Calculated properties

Na2Au2TeSe (P4mm), at 1.5 GPa by PBEsol -> V/N 22.0 Å3/atom
SnSi5C6 (Pm) by PBE0@PBE -> calculated min. direct gap 2.620 eV
Cr2PtSe2Te4 (P3m1), +3% biaxial strain in the (0001) plane by revPBE -> electronic density of states near the Fermi level (within about 0.2 eV) 0.455 states/eV per atom, DOS spin polarization near EF 34.33 %, maximum site-projected spin moment 2.768 μ_B
InAuAl2P4 (Pmm2), -2.4% uniaxial strain along [010], other dimensions held by PBEsol -> electronic density of states near the Fermi level (within about 0.2 eV) 0.310 states/eV per atom, energy relative to the unstrained structure 4.064 meV/atom, longitudinal stress in uniaxial tension (+) or compression (−) -2.695 GPa
ordered Hf0.5Zr0.5O2 (P-4m2), -1% uniaxial strain along [001] by PW91 -> energy relative to the unstrained structure 1.027 meV/atom, longitudinal stress in uniaxial tension (+) or compression (−) -2.695 GPa
BC8 C by PET-OMat-S (machine-learned potential) -> transverse sound velocity vt of the polycrystalline aggregate 12.22 km s⁻¹, θD^el 2223 K [expt.: C (diamond, Fd-3m): transverse speed of sound 12.3 km/s (derived from measured elastic constants), Debye temperature 1860 K (approximate value)]
RhCo (P3m1), P3m1 order with 12% unlike pairs by PBEsol -> ρ 11.05 g/cm3, mean NN distance 2.502 Å, length of lattice vector a 2.606 Å, c lattice constant 16.54 Å
Na4V3MnO8 (P-1) by PBE+U -> total magnetic moment per atom 0.12 μB per atom
ordered Sn0.25Si0.25Ge0.5 (P-4m2), +2% biaxial strain in the (001) plane by GFN1-xTB (tight binding) -> energy relative to the unstrained structure 5.088 meV/atom, avg. in-plane stress (+ = tension) 1.628 GPa
ordered Mo0.75W0.25S2 (Imm2) by GFN1-xTB (tight binding) -> electron band mass 0.84 m_0
GaN (P63/mmc), at 1.5 GPa by rev-vdW-DF2 -> V/N 14.9 Å3/atom [expt.: GaN (P63mc) at ambient pressure: volume 11.52 Å³/atom (diffraction)]
Te3MoO12 (Pmm2), on the lattice of W3MoO12 by r2SCAN -> electronic density of states near the Fermi level (within about 0.4 eV) 0.117 states/eV per atom
ordered KCl0.5Br0.5 (C2/m) by PBEsol -> min. optical phonon freq. at Γ (imag. as negative) 59.94 1/cm, mean electronic dielectric constant ε∞ 2.506, orientationally averaged refractive index in the long-wavelength limit 1.583
ZrNbCN (P4mm), P4mm order with 17% unlike pairs by optB88-vdW (remark: doubtful: it includes the strain energy of another functional's geometry) -> enthalpy of formation -1.20 eV per atom
ScCu2AlO4 (C2/m), +1.5% biaxial strain in the (001) plane, other dimensions held by SevenNet-l3i5 (machine-learned potential) -> energy relative to the unstrained structure 6.396 meV/atom, avg. in-plane stress (+ = tension) 5.677 GPa
AuSbV2O7 (C2), +1.5% biaxial strain in the (001) plane by PBEsol -> electron band mass 1.86 m_0
ScGe2SbTe5 (P3m1), +3% biaxial strain in the (0001) plane by LDA (remark: doubtful: the gap is so narrow that the bands may be inverted) -> hole eff. mass (directional harmonic avg.) 0.101 m_0
ZrPtAs2Br2 (Pm) by rVV10 -> enthalpy of formation -0.74 eV per atom
CdZnGe4O10 (Amm2), -2.4% biaxial strain in the (001) plane, other dimensions held by HSE06 -> calculated min. direct gap 3.471 eV
SrScGeH (P3m1), on the lattice of SrAlGeH by PBEsol -> electron band mass 0.90 m_0
MgCdSSe (P3m1), +2.4% uniaxial strain along [11-20] by GLLB-SC -> calculated min. direct gap 3.129 eV
ordered MoS0.5Se1.5, 2D slab, +1.5% biaxial strain in its plane by GFN1-xTB (tight binding) -> energy relative to the unstrained structure 4.325 meV/atom, mean in-plane 2D stress (positive = tensile) 1.394 N/m
ScBN2 (R3m), on the lattice of GaBN2 by mBJ -> calculated min. direct gap 3.847 eV
In2GaAsSb2 (Pmn21) by PET-OMat-S (machine-learned potential) -> V/N 31.9 Å3/atom